- PbSi5Ge6 (Pmm2): DFT-PBEsol formation energy 0.1 eV per atom
- Ba3GeSe4 (Pm-3m): MACE-MPA-0 (machine-learned potential) bulk modulus 43 GPa
- Pt4Ge3 (C2/m): LAK (remark: doubtful: it includes the strain energy of another functional's geometry) formation energy -0.2 eV per atom
- Ti2CN (Cmmm): DFT-PBE theoretical band gap 0.0 eV
- NiIn2S4 (Fd-3m, cubic): DFT-PBEsol elastic constant C44 32.35 GPa, largest spin moment on one atom 0.724 μB, Poisson's ratio (Hill average) 0.330, longitudinal speed of sound in a polycrystal 4.551 km/s, transverse speed of sound in a polycrystal 2.291 km/s, elastic Debye temperature 282.2 K
- Ni7Al2Si2 (P-6m2): PET-OMat-S (machine-learned potential) formation energy -0.5 eV per atom
- Pd3Sn (Pmmn, orthorhombic): DFT-PBEsol volume 16 Å³ per atom; vs lab value: Pd3Sn (Pm-3m): volume 15.61 Å³/atom (diffraction)
- W2S3Te (Imm2, orthorhombic): PBE+D3(BJ) hole mass (harmonic mean over directions) 1.485 m_e
- NbWSe4 (P-3m1, trigonal), -2.4% biaxial strain in the (0001) plane: r2SCAN+D3(BJ) density of states within about 0.4 eV of the Fermi level 0.387 states/eV per atom, energy relative to the unstrained cell 17.80 meV/atom, mean in-plane stress, positive in tension -5.716 GPa
- KBaI3 (R-3, rhombohedral): DFT-PBE hole mass (harmonic mean over directions) 1.361 m_e, energy relative to the P4/mbm structure -69.25 meV/atom
- ScAlO3 (C2/c): DFT-r2SCAN theoretical smallest direct gap 4.523 eV
- Al4C2Ge (R3m, rhombohedral), at 2 GPa: revTPSS density of states within about 0.2 eV of the Fermi level 0.265 states/eV per atom
- Heusler TiCo2Sn: DFT-PBE bulk modulus 166 GPa
- Hg2SSe (P3m1, trigonal): DFT-PBEsol lattice constant a 4.252 Å, lattice constant c 6.963 Å, density 7.803 g/cm³, mean distance to the nearest neighbour 2.579 Å
- BiVAl2O6 (R3): PET-OMat-S (machine-learned potential) volume 11 Å³ per atom
- Cs2BaPbBr6 (P4/mmm): MACE-MPA-0+D3(BJ) (machine-learned potential) volume 46 Å³ per atom
- BaSrHf2O6 (P4/mmm, tetragonal), -1.5% biaxial strain in the (001) plane, other dimensions held: DFT-PBEsol theoretical band gap 3.7 eV
- ZnGaPS (R3m, rhombohedral), -1.5% biaxial strain in the (0001) plane: DFT-PBEsol (remark: without LO-TO splitting) highest zone-center phonon 383 cm⁻¹
- GaNbO2Se2 (Cmmm, orthorhombic): DFT-PBEsol density 6.005 g/cm³, mean distance to the nearest neighbour 2.200 Å, lattice constant a 6.841 Å, lattice constant b 8.683 Å, lattice constant c 3.282 Å, mean distance from the Ga site to its 2 nearest neighbours 2.197 Å
- InGaSeTe, sheet: HSE06@PBE theoretical band gap 2.5 eV
- SnGeSiN4 (P21/m), -3% biaxial strain in the (001) plane, other dimensions held: DFT (LDA) energy relative to the unstrained cell 32.02 meV/atom, mean in-plane stress, positive in tension -13.85 GPa
- InGaS3 (R-3): HSE06@PBE theoretical smallest direct gap 1.280 eV; vs lab value: InGaS3 (P61): band gap 2.73 eV (imaging spectroscopic ellipsometry)
- AgI (Fm-3m): GW (G₀W₀@PBE) theoretical band gap 1.6 eV; vs lab value: AgI (cubic): band gap 2.8 eV
- InAlPAs (P3m1, trigonal), on the lattice of InGaPAs: DFT-PBEsol (remark: without LO-TO splitting) highest zone-center phonon 408 cm⁻¹